Calculated properties

Q: What does PBEsol give for CoNi3 (space group Cmmm) (+1% biaxial strain parallel to (001))?
A: The average volume per atom is 11 Å^3/atom.

Q: What does PBE give for δ-molybdenum mononitride (space group P6_3mc)?
A: The average volume per atom is 10 Å^3/atom.
Experimentally, MoN (P63mc) has a volume of 10.01 Å³/atom (diffraction).

Q: What does r²SCAN give for HfTi6N7 (space group C2/m) (uniaxial strain ε = -2.4% along [001])?
A: The maximum first-shell bond length around nitrogen is 2.197 Å and the mean strain normal to the load axis is 0.635 %.

Q: What does MACE-MPA-0 (machine-learned potential) give for Ga5SbSe4Te5 (space group Cm) (remark: doubtful: it relaxed to a cell whose proportions differ from the given one's by over 8%)?
A: The lowest Γ-point phonon frequency excluding acoustic modes (imaginary reported as negative) is 18.09 1/cm.

Q: What does revPBE give for NiCu (space group P-6m2) (remark: doubtful)?
A: The electronic DOS in a window of about ±0.2 eV centered on the Fermi energy is 0.831 states/eV per atom.

Task: estimate the HSE06@PBE result for a nanosheet of Ge2NCl (+1% in-plane biaxial strain).
Answer: calculated E_gap 1.2 eV

Task: estimate the PBEsol result for K2HfF6 (space group C2/c) (+1% biaxial strain in the (001) plane).
Answer: average volume per atom 14 Å^3/atom

Q: What does PET-MAD-S 1.6 (machine-learned potential) give for B1 tantalum carbide (uniaxial strain ε = +3% along [001])?
A: The E(ε) − E(0) is 16.27 meV per atom and the uniaxial stress σ (positive in tension) is 14.95 GPa.

Q: What does PBEsol give for a nanosheet of molybdenum trioxide (MoO3) (-1.5% in-plane biaxial strain)?
A: The ionization potential is 8.4 eV.

Q: What does rev-vdW-DF2 give for Cd2TeS (space group P4/mmm)?
A: The elastic constant C33 is 110.3 GPa, the elastic constant C44 is 22.49 GPa, the Poisson's ratio (Hill) is 0.297, the polycrystalline longitudinal elastic wave velocity vl is 3.872 km s⁻¹, the transverse sound velocity vt of the polycrystalline aggregate is 2.080 km s⁻¹ and the θD from the mean sound velocity is 236.8 K.

Q: What does mBJ give for Li2ZnTiH8 (space group P-1) (remark: doubtful)?
A: The conduction-band effective mass is 1.62 m_0.

Q: What does PET-OMat-S (machine-learned potential) give for cubic SrF2 (space group Fm-3m)?
A: The average volume per atom is 17 Å^3/atom.
Measurements on it find a volume of 15.54 Å³/atom (diffraction).

Q: What does PBEsol give for LuInGaAlO6 (space group Cm) (uniaxial strain ε = -1.2% along [010])?
A: The mh* (harmonic average over directions) is 2.215 m_0.

Task: estimate the r²SCAN+D3(BJ)-ATM result for ScIn2AlN4 (space group Fmmm).
Answer: average volume per atom 11 Å^3/atom

Task: estimate the HSE06 result for a nanosheet of indium monoselenide (InSe).
Answer: ionization potential 6.5 eV

Q: What does PET-OMAD-S (machine-learned potential) give for Ta4NbC5 (space group I4/mmm)?
A: The G_VRH is 152.2 GPa, the Young's modulus E in the Hill approximation is 390.8 GPa, the elastic constant C11 is 493.3 GPa, the elastic constant C12 is 278.5 GPa, the elastic constant C13 is 133.2 GPa and the elastic constant C33 is 636.2 GPa.